{"formula": "CaAuZn2Si", "sg": "I4mm", "case": "-1.2% uniaxial strain along [100]", "xc": "PET-OMAD-S (machine-learned potential)", "volume [Å³ per atom]": 18.1}
{"formula": "Cu2PtRhTe8", "sg": "#12", "xc": "PET-OMat-S (machine-learned potential)", "volume [Å³ per atom]": 25.5}
{"formula": "stannite-type ZnCu2GeTe4", "case": "-3% uniaxial strain along [110]", "xc": "DFT-PBEsol", "volume [Å³ per atom]": 26.3}
{"formula": "Sc2Pt2Ni2ZnIn", "sg": "P-4m2", "xc": "r2SCAN+rVV10", "volume [Å³ per atom]": 15.4}
{"formula": "Cu2CaSiO4", "sg": "#121", "xc": "DFT-r2SCAN", "volume [Å³ per atom]": 11.6}
{"formula": "AlCuIrMg", "sg": "#216", "xc": "DFT-r2SCAN", "volume [Å³ per atom]": 13.9}
{"formula": "Co5Fe", "sg": "#189", "xc": "PET-OMat-S (machine-learned potential)", "volume [Å³ per atom]": 10.9}
{"formula": "Cr8AlIn", "sg": "P-1", "xc": "DFT-HSE06", "remark": "not the ground state; doubtful", "volume [Å³ per atom]": 12.3}
{"formula": "3R-TaS2", "case": "+1% biaxial strain in the (0001) plane", "xc": "r2SCAN+rVV10", "volume [Å³ per atom]": 19.9, "experimental value": "unstrained TaS2 (Fmm2): volume = 35.06 Å³/atom (diffraction)"}
{"formula": "HfLaP2", "sg": "#166", "xc": "DFT-HSE06", "volume [Å³ per atom]": 21.9}
{"formula": "ZrBi2O5", "sg": "#36", "xc": "DFT-PBEsol", "volume [Å³ per atom]": 16.2}
{"formula": "Al2Ga2As3Sb", "sg": "#35", "case": "+1% uniaxial strain along [010]", "xc": "MN15", "volume [Å³ per atom]": 24.1}
{"formula": "Zr4Hf2B3C", "sg": "#5", "xc": "DFT-HSE06", "volume [Å³ per atom]": 16.5}
{"formula": "HfZrCl4", "sg": "Pm", "xc": "rVV10", "volume [Å³ per atom]": 21.5}
{"formula": "Ga4In2As3NSb2", "sg": "#1", "xc": "DFT-r2SCAN", "volume [Å³ per atom]": 24.0}
{"formula": "WTa4", "sg": "#166", "xc": "rev-vdW-DF2", "volume [Å³ per atom]": 17.5}